With GGA-PBEsol, we obtain for MgPSe2Br in C2/m a volume of 23.5 Å³ per atom. Calculations on Cs2TeCl4I2 in I4/mmm, tetragonal (at 3 GPa) with r²SCAN yield a lattice constant a of 7.672 Å, a lattice constant c of 9.899 Å, a density of 4.497 g/cm³, a mean distance to the nearest neighbour of 2.869 Å, a shortest distance from I to its first shell of neighbours of 2.890 Å and a longest distance from I to its first shell of neighbours of 2.890 Å. With HSE, we obtain for LaInSe2 in R3m, rhombohedral (on the lattice of YInSe2) a lowest optical phonon at the zone centre (negative if imaginary) of 51.62 cm⁻¹. Calculations on Ag2SiS2Te in Imm2, orthorhombic with r²SCAN yield a density of 4.935 g/cm³, a mean distance to the nearest neighbour of 2.328 Å, a lattice constant a of 4.033 Å, a lattice constant b of 11.84 Å, a lattice constant c of 6.139 Å and a mean distance from the Si site to its 2 nearest neighbours of 2.095 Å. With PBEsol+D3(BJ), we obtain for MgSiO3 post-perovskite in Cmcm, orthorhombic (remark: doubtful: it includes the strain energy of another functional's geometry) an energy of formation of -2.77 eV per atom. Experiment gives MgSiO3 (I) a formation enthalpy of -1548.9 kJ/mol (298.15 K, HF solution calorimetry). Calculations on TaTi3CN3 in P-6m2, hexagonal with SevenNet-0 (machine-learned potential) (remark: without LO-TO splitting) yield a top optical phonon of 540 cm⁻¹. Calculations on Ag4Hg2Si2Te5Se3 in P1, triclinic with r²SCANh+SOC (remark: doubtful: this method may have relaxed the cell to another structure than the given one) yield a calculated band gap of 1.26 eV. Calculations on RbCdClBr2 in P2_1/m, monoclinic with r²SCAN yield a volume of 32.6 Å³ per atom. Calculations on Ag2CdSiS3Se in Cm, monoclinic with HSE yield an energy of formation of -0.54 eV per atom. Calculations on MgZnS2 in P-4m2, tetragonal (+1% biaxial strain in the (001) plane) with OFR2 yield a calculated smallest direct gap of 2.730 eV. Calculations on Ti2Ni2InBi in I-42d, tetragonal with HSE yield a highest zone-centre vibration of the computed cell of 254.9 cm⁻¹. Calculations on NaCl-type AgI with GGA-PBEsol yield a calculated band gap of 0.38 eV. In experiments on AgI (P63mc), the band gap is 2.8 eV. Calculations on CaCu2SiP in I4mm with rSCAN yield a density of states within about 0.2 eV of the Fermi level of 0.194 states/eV per atom. Calculations on Sr2AgGa in Fm-3m, cubic with LDA yield a bulk modulus of 39 GPa. Calculations on TiTaSb in I4/mmm, tetragonal with r²SCAN yield a volume of 19.4 Å³ per atom. With GFN1-xTB (tight binding), we obtain for W in Pm-3n (-2.4% biaxial strain in the (110) plane) (remark: without LO-TO splitting) a top optical phonon of 459 cm⁻¹.